DFT results

| formula | symmetry | system | theory | remark | result | expt. |
|---|---|---|---|---|---|---|
| shandite-type Pd$_{3}$Pb$_{2}$Se$_{2}$ | - | - | r²SCAN+rVV10 | - | DOS within ~0.2 eV of E$_{F}$ 0.366 states/eV per atom | - |
| trigonal MoHfTa2Se8 | #156 | - | vdW-DF-cx | - | DOS within ~0.4 eV of E$_{F}$ 0.438 states/eV per atom | - |
| Cs$_{2}$PbO$_{3}$ | Cmc2$_{1}$ | at p = 4 GPa | TPSS | - | volume 21.3 Å3/atom | - |
| FeNi$_{3}$ | Pmmm | - | PET-OMat-S (machine-learned potential) | - | volume 11.0 Å3/atom | FeNi3 (Pm-3m): volume 11.14 Å³/atom (diffraction) |
| PdMn | P4/mmm | - | PBEsol | not the ground state | computed energy gap 0.00 eV | - |
| SrPbSn2O6 | P4/mmm | - | PBEsol | - | electron band mass 0.23 mₑ | - |
| Ba2CuTe3 | P-6 | - | PBE+D3 | doubtful: it includes the strain energy of another functional's geometry | formation enthalpy -0.72 eV atom⁻¹ | - |
| thallic arsenate | I$\bar{4}$ | - | LDA | doubtful: it relaxed to a cell whose proportions differ from the given one's by over 8% | reciprocal of the direction-averaged inverse hole effective mass 2.935 mₑ | - |
| Ag$_{3}$NbS$_{4}$ | P$\bar{4}$3m | - | WC | - | computed smallest valence-to-conduction band gap at the same k-point 1.988 eV | - |
| ordered Hf$_{0.75}$Zr$_{0.25}$O$_{2}$ | P$\bar{4}$m2 | (110) plane strained biaxially by -0.8% | LDA | - | electron band mass 0.82 mₑ | - |
| fcc copper | - | - | PBEsol | - | elastic stiffness c44 94.42 GPa; Hill-averaged Poisson ratio 0.341; longitudinal wave speed c$_{L}$ in a polycrystal 5.175 km/s; transverse sound velocity v$_{t}$ of the polycrystalline aggregate 2.543 km/s; elastic Debye temperature θ$_{D}$ 378.9 K | C44 75.4 GPa (at room temperature, by averaging published measurements, on single crystals), Poisson's ratio 0.343 (rolled), longitudinal speed of sound 5.01 km/s (298 K), transverse speed of sound 2300 m/s (298 K), Debye temperature 343 K (calorimetric, low temperature) |
| Ge$_{2}$FeTaO$_{6}$ | P4/mmm | - | PBEsol | - | formation enthalpy -1.52 eV atom⁻¹ | - |